Computed values

SnWS₄ in P6̄m2
functional: HSE06+D3(BJ)
cell volume per atom: 18.9 Å^3/atom

Ti₃Ru in Cmcm
functional: mBEEF
cell volume per atom: 15.4 Å^3/atom

Nb₃Ru₄Cu in I4/mmm
functional: DFT-HSE06
cell volume per atom: 14.9 Å^3/atom

BaSr₂CaTe₄ in Cmmm
functional: DFT-r2SCAN
cell volume per atom: 37.8 Å^3/atom

Mn2FeSi in F-43m
functional: PET-OMat-S (machine-learned potential)
remark: not the ground state
cell volume per atom: 11.0 Å^3/atom

BeCu₂Cl₄ in I4̄2m, under 8 GPa
functional: r2SCAN+rVV10
cell volume per atom: 16.6 Å^3/atom

GeS₂ (germanium disulfide) in I4̄2d, ε_biax = +2.4% in the (110) plane
functional: DFT-r2SCAN
cell volume per atom: 24.8 Å^3/atom
experiment: unstrained GeS2 (I-42d): volume = 22.88 Å³/atom (diffraction)

CuPt-ordered InGaP2 in R3m, +3% biaxial strain in the (10-10) plane
functional: GFN1-xTB (tight binding)
cell volume per atom: 25.0 Å^3/atom

PbO (lead(II) oxide) in Imm2, ε_biax = +0.8% in the (001) plane
functional: DFT-r2SCAN
cell volume per atom: 20.1 Å^3/atom
experiment: unstrained PbO (P4/nmm): volume = 19.65 Å³/atom (30 K, diffraction)

Ta3Mn in P4/mmm
functional: rSCAN
cell volume per atom: 16.1 Å^3/atom

BeZn₃STe₃ in R3m
functional: DFT-r2SCAN
cell volume per atom: 24.8 Å^3/atom

LaNiCu₂ in R3m
functional: PET-OMat-S (machine-learned potential)
cell volume per atom: 18.2 Å^3/atom

Cs₂KRbAu₂P₂ in Pm
functional: HISS+SOC
cell volume per atom: 32.6 Å^3/atom

Ti₂RuCu in P4/mmm
functional: DFT-r2SCAN
cell volume per atom: 14.3 Å^3/atom

CuNiH₃ in Pm3̄m
functional: DFT-PBEsol
cell volume per atom: 6.4 Å^3/atom

SnSi₁₃ in R3m
functional: PET-OMat-S (machine-learned potential)
cell volume per atom: 21.3 Å^3/atom